## Zr$_9$Sn$_3$C$_8$ (space group R$\bar{3}$m), compare: mixture
RPBE results
RPBE band gap: 0.00 eV

## V$_{48}$Ga$_{15}$BC$_{16}$ (space group Pmm2), compare: mixture
RPBE results
RPBE band gap: 0.00 eV

## Ca$_3$ZnO$_4$ (space group I$\bar{4}$3m), compare: mixture
RPBE results
RPBE band gap: 2.88 eV

## Li$_7$Hf$_{14}$N$_{18}$ (space group C2/m), compare: mixture
RPBE results
RPBE band gap: 0.00 eV

## TiMoAl$_2$Si$_2$ (space group F222), compare: mixture
RPBE results
RPBE band gap: 0.00 eV

## double perovskite tricalcium tungstate, compare: structure
RPBE results
RPBE band gap: 3.18 eV
experiment: band gap 3.6 eV (powder, diffuse reflectance)

## MgVOsIr (space group F$\bar{4}$3m), compare: mixture
RPBE results
RPBE band gap: 0.00 eV

## Nd3Ru4Ge13 (space group Pm-3n), compare: mixture
RPBE results
remark: 4f levels left out
RPBE band gap: 0.00 eV